| formula | symmetry | case | functional | remark | calculated band gap E_g [eV] | measured |
|---|---|---|---|---|---|---|
| SrGa₂Si₂ | P3̄m1 | (112̄0) surface, 6.3 Å thick film | r2SCAN | - | 0.00 | - |
| Sr₃MgC₈ | Cm | - | HSE12s | - | 3.76 | - |
| Co₃CuNi | Cm | - | HSE12s | - | 0.00 | - |
| Pu₂Ni₂In | P4/mbm | - | HSE06 | not the ground state | 0.00 | - |
| Zr₃GeO₈ | P4̄3m | - | HISS | - | 6.66 | - |
| SiGeO4 | C2 | - | TPSSh | - | 5.65 | - |
| Fe₄RhPd₄ | I4/mmm | - | BLYP | - | 0.00 | - |
| Mg₂CuAl | P4mm | (110) surface, 4.2 Å thick film | PBEsol | - | 0.00 | - |
| HfTiSe4 | P2/m | - | HSE06+D3(BJ) | - | 0.47 | - |
| BaCu2Se2 | P-3m1 | (11-20) surface, 6.3 Å film | HISS+SOC | - | 2.27 | BaCu2Se2 (Pnma): optical gap = 1.8 eV (roughly, at room temperature, by optical transmission and diffuse reflectance, on a polycrystal) |
| NbPt2 | I4/mmm | (110) surface, 7.2 Å film | HSE06 | - | 0.00 | - |
| VPd₃ | P6₃/mmc | - | PBEsol+SOC | - | 0.00 | - |
| TiO2-II | Pbcn | - | PBEsol | - | 2.66 | TiO2 (Pbcn): band gap = 3.18 eV (powder, nanostructure, valence-loss EELS and UV-VIS diffuse reflectance) |
| Ga₂SnTe | I4̄2d | (110) surface, 10.9 Å thick film | r2SCAN | - | 0.68 | - |
| NbRh | P2₁/m | (010) surface, 6.8 Å thick film | optPBE-vdW | - | 0.00 | bulk NbRh (phase not stated): band gap = 0 eV (a metal, no gap) |
| Co₃Ni | Pmmn | - | r2SCAN | - | 0.00 | - |
| NiHfAs₂ | P4/nmm | (100) surface, 5.7 Å thick film | HISS | - | 0.00 | - |
| Ir₂NiGe₄ | C2/m | (110) surface, 10.1 Å thick film | HISS | - | 0.00 | - |
| SmScSi | I4/mmm | (001) surface, 7.8 Å film | HSE12s | - | 0.00 | - |
| ZrTa₂SiC₄ | P3m1 | - | HSE06 | - | 0.00 | - |
| SrNbO₃ | R3̄c | (112̄0) surface, 5.7 Å thick film | HSE06 | - | 0.00 | - |
| Ti₃Ni₂Pt₂Bi₄ | C2 | - | r2SCANh | - | 0.91 | - |
| ordered Mg₀.₅Zn₀.₅O | Pmc2₁ | (010) surface, 11.2 Å thick film | WC | - | 1.87 | Mg0.5Zn0.5O (alloy): band gap = 4.5 eV (film) |
| Zr₃CrO | Cmcm | - | HSE12s | - | 0.00 | - |